DFT results

With vdW-DF2, we obtain for 1T-HfSe2 (P-3m1) a volume of 28.3 Å³/atom.
Calculations on Ni (Im-3m) with GGA-PBEsol yield a volume of 10.5 Å³/atom. Measurements on Ni (Fm-3m) find a volume of 10.94 Å³/atom (293 K, diffraction).
Calculations on PtMn3N (P-4m2) with PET-OMat-S (machine-learned potential) yield a volume of 12.6 Å³/atom. In experiments on PtMn3N (Pm-3m), the volume is 12.53 Å³/atom (diffraction).
With PET-OMat-S (machine-learned potential), we obtain for WTeO6 (P4/mmm) a volume of 14.2 Å³/atom.
With GGA-PBE, we obtain for Sc2CO (R-3m) a volume of 12.1 Å³/atom.
Calculations on Mg5ZnS6 (R3) with LDA yield a volume of 21.4 Å³/atom.
With PET-OMAD-S+D3(BJ) (machine-learned potential), we obtain for 2H-SnS2 (P-3m1) (biaxial ε_∥ = +3%, (0001) plane) a volume of 21.4 Å³/atom.
Calculations on RuHfCaSrO6 (F-43m) with PET-OMat-S (machine-learned potential) yield a volume of 13.0 Å³/atom.
Calculations on GeSc2Se2Te2 (Imm2) with PET-OMAD-S (machine-learned potential) yield a volume of 25.4 Å³/atom.
With GGA-PBE, we obtain for Al2Ti3La3C2 (P4mm) a volume of 20.4 Å³/atom.
Calculations on ordered Mg0.5Cd0.5Te (I-42d) (uniaxial [001] strain of +3%) with PET-OMat-S+D3(BJ) (machine-learned potential) yield a volume of 34.0 Å³/atom.
With rigid-ion Morse (force field), we obtain for wurtzite MgO (P63mc) a volume of 12.1 Å³/atom. When MgO (Fm-3m) is measured, the volume is 9.33 Å³/atom (298 K, diffraction).